DFT results

Calculations on SrZn2Ge2 (space group No. 139) (at 1 GPa) with r2SCAN+D3(BJ) yield a DOS within ~0.2 eV of EF of 0.174 states/eV per atom.

Calculations on ReMoO6 (space group No. 99) with PET-OMAD-S (machine-learned potential) yield a lowest zone-center optical phonon frequency (negative if imaginary) of 48.72 1/cm.

With r2SCAN+D3(BJ), we obtain for beta-MgCl2 (space group No. 164) (+1.5% biaxial strain in the (0001) plane) a cell parameter a of 3.674 Å, a density of 2.341 g cm⁻³, an average nearest-neighbor distance ⟨dNN⟩ of 2.513 Å, a shortest Cl–X distance (X in the first shell) of 2.513 Å, a longest Cl–X distance (X = first-shell neighbor) of 2.513 Å and an εzz (z normal to the (0001) plane) of -0.895 %. Measurements on unstrained MgCl2 (P-3m1) find a = 3.641, c = 5.927 Å (diffraction). Measurements on unstrained MgCl2 (R-3m) find a density of 2.3 g/cm³ (298 K).

With DFT-PBEsol, we obtain for a sheet of SnSSe (+4.8% biaxial strain in its plane) a strain-induced change in total energy of 43.34 meV/atom and an average in-plane stress (tensile positive) of 3.253 N/m.